{"compound": "monoclinic SnSi5Ge5C", "space_group": "Pm", "method": "SCAN", "electronic DOS in a window of about ±0.4 eV centered on the Fermi energy [states/eV per atom]": 0.097}
{"compound": "(010)-oriented orthorhombic titanium monosilicide surface", "space_group": "Cmmm", "system": "t_film = 12.3 Å", "method": "r2SCAN+rVV10", "remark": "doubtful: it includes the strain energy of another functional's geometry", "specific surface energy [J m-2]": 1.43}
{"compound": "FeB", "space_group": "Pnma", "system": "(001) surface, 5.9 Å film", "method": "DFT-PBEsol", "total magnetic moment per atom [μB/atom]": 0.86}
{"compound": "monoclinic GaAlO3", "observed": "GaAlO3 (alloy, R-3c): band gap 6.45 eV (film, XPS energy-loss onset)", "method": "PBE0@PBE", "calculated electronic band gap [eV]": 5.50}
{"compound": "tetragonal Ba2ZrSnO6", "space_group": "P4/mmm", "system": "H_i (q = 0) center, 30-atom supercell, referenced to the pure elements", "method": "DFT-PBEsol", "defect formation enthalpy ΔHf [eV]": 2.41}
{"compound": "(0001)-oriented rhombohedral yttrium oxide surface", "space_group": "R-3c", "system": "t_film = 7.5 Å", "observed": "Y2O3 (Ia-3): electron affinity 1.84 eV", "method": "PBE0@PBE", "electron affinity (EA) [eV]": 0.81}
{"compound": "trigonal Sn3STe2", "space_group": "P-3m1", "system": "Te_S (q = 0) center, 24-atom supercell, referenced to the pure elements", "method": "DFT-r2SCAN", "defect formation enthalpy ΔHf [eV]": 0.43}
{"compound": "(0001)-oriented rhombohedral TiW4 surface", "space_group": "R-3m", "system": "t_film = 9.2 Å", "method": "DFT-PBEsol", "calculated electronic band gap [eV]": 0.00}